DFT results

Ba2P (space group I4/mmm)
functional: DFT-PBEsol
average DOS within approximately ±0.2 eV of the Fermi level: 0.564 states/eV per atom
isotropic shear modulus μ (Hill approximation): 17.30 GPa
aggregate Young's modulus Y (VRH): 43.84 GPa
elastic tensor component C$_{11}$: 56.69 GPa
elastic tensor component C$_{12}$: 5.58 GPa
elastic tensor component C$_{13}$: 21.81 GPa

SrAuSb (space group P-6m2)
functional: DFT (r2SCAN)
atomic volume: 28 Å3/atom
experiment: SrAuSb (P63/mmc): volume = 27.40 Å³/atom (diffraction)

K$_{5}$AuI$_{4}$ (space group C2/m)
functional: DFT (r2SCAN)
atomic volume: 43 Å3/atom

Ba$_{2}$Au$_{3}$Pb (space group Pmm2)
functional: hybrid DFT (HSE06)
remark: without LO-TO splitting
ω$_{max}$(Γ): 124 cm⁻¹

CdZnSe$_{2}$ (space group R3m), ε$_{biax}$ = +2% in the (0001) plane
functional: Stillinger-Weber (force field)
strain energy per atom: 7.898 meV atom⁻¹
avg. in-plane stress (+ = tension): 2.482 GPa

GeBrI (space group C2/m)
functional: hybrid DFT (HSE06)
calculated smallest valence-to-conduction band gap at the same k-point: 2.783 eV

Sr$_{2}$RuGa (space group R3m), ε$_{biax}$ = +1.5% in the (0001) plane
functional: DFT (r2SCAN)
remark: doubtful
lattice parameter c: 24.82 Å

SnGe$_{2}$C$_{2}$ (space group Imm2)
functional: DFT (r2SCAN)
remark: without LO-TO splitting
ω$_{max}$(Γ): 737 cm⁻¹

Ga$_{2}$AlNP$_{2}$ (space group P3m1), ε$_{biax}$ = +1% in the (0001) plane
functional: PET-OMAD-S+D3(BJ) (machine-learned potential)
strain energy per atom: 1.955 meV atom⁻¹
avg. in-plane stress (+ = tension): 1.866 GPa

GdCuO2 (space group P63/mmc), -1% biaxial strain in the (0001) plane
functional: MACE-MPA-0 (machine-learned potential)
lowest q = 0 optical phonon frequency ν$_{opt}$ (minus sign if imaginary): 32.23 cm⁻¹

Ti$_{2}$TaMo$_{3}$ (space group Cmmm), +1% strain applied along the [100] axis
functional: DFT (r2SCAN)
lowest q = 0 optical phonon frequency ν$_{opt}$ (minus sign if imaginary): 119.8 cm⁻¹

LiCu3TiTe4 (space group P-43m)
functional: HSEsol+SOC
bulk modulus: 41 GPa

ZrAgZnIn (space group P4mm)
functional: RPA@r2SCAN
heat of formation: -0.2 eV per atom

CdZnS$_{2}$ (space group R3m)
functional: hybrid DFT (HSE06)
atomic volume: 23 Å3/atom

CdZn$_{4}$SeTe$_{4}$ (space group R3m), ε$_{biax}$ = -1.2% in the (10-10) plane
functional: HISS
calculated smallest valence-to-conduction band gap at the same k-point: 1.595 eV
strain energy per atom: 2.488 meV atom⁻¹
avg. in-plane stress (+ = tension): -1.175 GPa

Zn$_{6}$HgSe$_{3}$Te$_{4}$ (space group R3m)
functional: hybrid DFT (HSE06)
heat of formation: -0.6 eV per atom

MgHg$_{3}$S$_{2}$Te$_{2}$ (space group Amm2)
functional: DFT-PBEsol
lowest q = 0 optical phonon frequency ν$_{opt}$ (minus sign if imaginary): 13.62 cm⁻¹

Cd3MgSe3Te (space group P3m1)
functional: DFT-PBEsol
remark: without LO-TO splitting
ω$_{max}$(Γ): 302 cm⁻¹

Mg$_{2}$PtAg (space group Fm-3m)
functional: hybrid DFT (HSE06)
average DOS within approximately ±0.2 eV of the Fermi level: 0.283 states/eV per atom
average v$_{F}$: 11.92 10⁵ m/s

Pb$_{2}$Si$_{2}$CGe$_{3}$ (space group Cm)
functional: DFT-PBEsol
average DOS within approximately ±0.4 eV of the Fermi level: 0.173 states/eV per atom
maximum zone-centre phonon frequency ω$_{max}$ of the modelled cell: 680.5 cm⁻¹

Sn$_{2}$S$_{2}$SeTe (space group P3m1)
functional: DFT (LDA)
atomic volume: 24 Å3/atom

NiAs-type titanium monosulfide, +3% shear deformation between [11-20] and [1-100]
functional: vdW-DF2
lowest q = 0 optical phonon frequency ν$_{opt}$ (minus sign if imaginary): 202.8 cm⁻¹

Al$_{3}$P$_{2}$N (space group P-4m2)
functional: DFT (r2SCAN)
electron band mass: 0.36 mₑ

Rb2AgCuTe2 (space group P-6m2)
functional: PET-MAD-S 1.6+D3(BJ) (machine-learned potential)
lowest q = 0 optical phonon frequency ν$_{opt}$ (minus sign if imaginary): 42.17 cm⁻¹
Tr(κ$_{L}$)/3 at 300 K: 0.949 W m-1 K-1
in-plane (⊥ c) lattice thermal conductivity at 300 K: 1.139 W m-1 K-1
lattice contribution to the c-axis thermal conductivity at 300 K: 0.571 W m-1 K-1
directionally averaged lattice thermal conductivity at 300 K without isotope scattering: 0.954 W m-1 K-1

BaPdH2 (space group R-3m)
functional: DFT (r2SCAN)
directionally averaged hole effective mass (harmonic mean): 0.453 mₑ

LaClBrI (space group R3m)
functional: BEEF-vdW
remark: without LO-TO splitting
ω$_{max}$(Γ): 252 cm⁻¹

CdYAsSe (space group R3m)
functional: hybrid DFT (HSE06)
atomic volume: 32 Å3/atom

Zr$_{3}$S$_{2}$Se$_{4}$ (space group P3m1)
functional: r2SCAN+rVV10
remark: without LO-TO splitting
ω$_{max}$(Γ): 323 cm⁻¹

In$_{3}$GaAlN$_{5}$ (space group R3m)
functional: DFT (r2SCAN)
electron band mass: 0.08 mₑ

In$_{4}$AsSb$_{3}$ (space group Pmm2)
functional: DFT (LDA)
atomic volume: 32 Å3/atom

Cu$_{2}$CrO$_{2}$ (space group P-3m1)
functional: DFT (r2SCAN)
remark: not the ground state
atomic volume: 11 Å3/atom

3R-tungsten disulfide, -0.8% strain applied along the [1-100] axis
functional: SCAN
calculated band-gap energy: 1.3 eV
experiment: unstrained WS2 (3R, R3m): optical gap = 2.07 eV